{"compound": "CuMg2AlTe4", "space_group": "I-42m", "method": "HSE", "calculated band gap [eV]": 2.54}
{"compound": "PbS3", "space_group": "P2_1/m", "method": "HSE", "calculated band gap [eV]": 0.44}
{"compound": "Pb23GeO24", "space_group": "Amm2", "method": "HSE06+D3", "calculated band gap [eV]": 1.58}
{"compound": "La2MgPtO6", "space_group": "P2_1/c", "method": "HSE", "calculated band gap [eV]": 3.90}
{"compound": "Ca3La2Ag3RhF18", "space_group": "P1", "method": "PBE0", "calculated band gap [eV]": 4.98}
{"compound": "Ga8O5(BO4)(BO3)3", "space_group": "Cm", "method": "HSE", "calculated band gap [eV]": 4.78, "observed": "Ga8O5(BO4)(BO3)3 (C2/m): band gap 4.46 eV (powder, sol-gel synthesis)"}
{"compound": "Zr4CoCu", "space_group": "I422", "method": "r²SCAN", "calculated band gap [eV]": 0.00}
{"compound": "Mn3Si2Se6", "space_group": "P-31c", "method": "HSE", "calculated band gap [eV]": 2.11}
{"compound": "Mg3CdSe4", "space_group": "I-42m", "method": "G0W0 with spin-orbit coupling", "calculated band gap [eV]": 3.72}
{"compound": "LaPtO3", "space_group": "Pbcm", "method": "HSE", "calculated band gap [eV]": 1.00}
{"compound": "ErInTe2", "space_group": "R-3m", "method": "HSE", "remark": "4f levels left out", "calculated band gap [eV]": 0.24}
{"compound": "AgCrP2S6", "space_group": "C2/c", "method": "HSE", "calculated band gap [eV]": 1.81, "observed": "AgCrP2S6 (P2/c): optical gap 1.32 eV (300 K, absorption onset from transmission and reflection)"}